1. ScGa<sub>2</sub>Al<sub>2</sub>N<sub>5</sub> (P1): PBEsol (remark: doubtful: it includes the strain energy of another functional's geometry) formation energy -0.96 eV per atom
2. GeSiC2 (P3m1): PBEsol (remark: without LO-TO splitting) highest zone-center phonon frequency 853 cm⁻¹
3. B<sub>7</sub>N<sub>4</sub>P<sub>3</sub> (R3m), -0.75% biaxial strain parallel to (0001): PBEsol volume 8.1 Å³ per atom
4. LaYAl<sub>2</sub>O<sub>6</sub> (P4/mmm), at 20 GPa: PBEsol lattice constant a 3.628 Å, lattice constant c 7.249 Å, density 6.575 g/cm³, mean distance to the nearest neighbour 1.954 Å, shortest distance from La to its first shell of neighbours 2.565 Å, longest distance from La to its first shell of neighbours 2.601 Å
5. B2 RuAl (Pm-3m): PBEsol volume 13.2 Å³ per atom [expt.: volume = 13.39 Å³/atom (diffraction)]
6. h-BN, initial space group P63/mmc: rev-vdW-DF2 density 2.307 g/cm³, mean distance to the nearest neighbour 1.449 Å, lattice constant a 2.510 Å, lattice constant c 6.547 Å, shortest distance from B to another atom 1.449 Å [expt.: density = 2.25 g/cm³ (layered, graphite-like), a = 2.5, c = 6.6 Å (hexagonal (h-BN))]
7. AuAg (P-6m2): PBE+SOC (remark: doubtful: it includes the strain energy of another functional's geometry) formation energy -0.03 eV per atom [expt.: Ag0.5Au0.5 (alloy, Fm-3m): formation enthalpy = -0.95 kcal/mol (solid solution)]
8. La<sub>2</sub>ScTiO<sub>6</sub> (Pm): PET-OMat-S (machine-learned potential) (remark: without LO-TO splitting) highest zone-center phonon frequency 601 cm⁻¹
9. MgZn3O4 (P3m1), -0.5% biaxial strain in the (0001) plane: PBE (remark: doubtful) static dielectric constant 9.0
10. NbMo<sub>3</sub>S<sub>8</sub> (P-6m2): rev-vdW-DF2 density of states within about 0.4 eV of the Fermi level 0.192 states/eV per atom
11. GeSb<sub>2</sub>Te<sub>4</sub>, 2D slab, isotropic in-plane strain of +3%: PBE (remark: doubtful) ionization potential 5.34 eV
12. W<sub>2</sub>Mo<sub>2</sub>S<sub>7</sub>Se (Pm): PBE+D3(BJ) (remark: doubtful) mean electron effective mass 0.72 electron masses
13. MoNi (P4/mmm): PBEsol density of states within about 0.2 eV of the Fermi level 1.058 states/eV per atom, mean Fermi velocity 3.974 10⁵ m/s, shear modulus (Hill average) 101.6 GPa, Young's modulus (Hill average) 269.7 GPa, elastic constant C11 461.9 GPa, elastic constant C12 114.3 GPa
14. Al<sub>4</sub>PAs<sub>2</sub>Sb (Pmm2), (001)-plane biaxial strain: +3%, cell clamped out of plane: r²SCAN (remark: doubtful) hole mass (harmonic mean over directions) 0.384 m_e
15. Ga<sub>2</sub>Al<sub>2</sub>SnO<sub>8</sub> (C2/m), +2% biaxial strain parallel to (001): PBEsol volume 11.3 Å³ per atom
16. Ta3NbC4 (C2/m): LAK (remark: doubtful: it includes the strain energy of another functional's geometry) formation energy -0.66 eV per atom
17. V<sub>4</sub>N (Pm-3m): SevenNet-0 (machine-learned potential) shear modulus (Hill average) 60.23 GPa, Young's modulus (Hill average) 170.1 GPa, elastic constant C11 433.6 GPa, elastic constant C12 267.4 GPa, elastic constant C44 48.45 GPa
18. ZrTiMo2Si8 (Pm): r²SCAN theoretical band gap 0.00 eV
19. L12 NiPt<sub>3</sub>: r²SCAN (remark: doubtful) net magnetic moment 0.45 μB per atom
20. ZnInAl (P4mm): SevenNet-0 (machine-learned potential) (remark: doubtful: it relaxed to a cell whose proportions differ from the given one's by over 8%) formation energy 0.10 eV per atom
21. W2SnMoSe4Te4 (Cm), +1% biaxial strain in the (100) plane: rev-vdW-DF2 lattice constant a 28.16 Å, lattice constant b 3.515 Å, lattice constant c 6.139 Å, density 7.793 g/cm³, mean distance to the nearest neighbour 2.659 Å, shortest distance from Mo to its first shell of neighbours 2.585 Å
22. TiNbCSi (R3m), at 5 GPa: PBE theoretical band gap 0.00 eV
23. Ga<sub>5</sub>AlN<sub>5</sub>Sb (Cm): PBE density 5.418 g/cm³, mean distance to the nearest neighbour 2.001 Å, lattice constant a 11.96 Å, lattice constant b 3.273 Å, lattice constant c 9.550 Å, β of the conventional cell 111.5 °
24. BiSbGa<sub>2</sub>Te<sub>6</sub> (Pm), under uniaxial strain of -2.25% in the [010] direction, other dimensions fixed: vdW-DF-cx density of states within about 0.2 eV of the Fermi level 0.361 states/eV per atom